A (110)-oriented surface of B$_4$CO$_4$ [I$\bar{4}$] (d$_{slab}$ = 4.0 Å) was studied in MVS, where its calculated band-gap energy equals 4.49 eV.

Within HSE06 hybrid DFT, a (001)-oriented surface of PtY$_2$Si [P2$_1$/m] (d$_{slab}$ = 14.6 Å) is found to have a calculated band-gap energy of 0.00 eV.

Within TM, Sc$_4$Mg$_5$ [I4/mmm] is found to have a calculated band-gap energy of 0.00 eV.

Within HSE06 hybrid DFT, a (110)-oriented surface of titanium dioxide-II [Pbcn] (d$_{slab}$ = 7.0 Å) is found to have a calculated band-gap energy of 4.56 eV. Experiment gives TiO2 (Pbcn) a band gap of 3.18 eV (powder, nanostructure, valence-loss EELS and UV-VIS diffuse reflectance).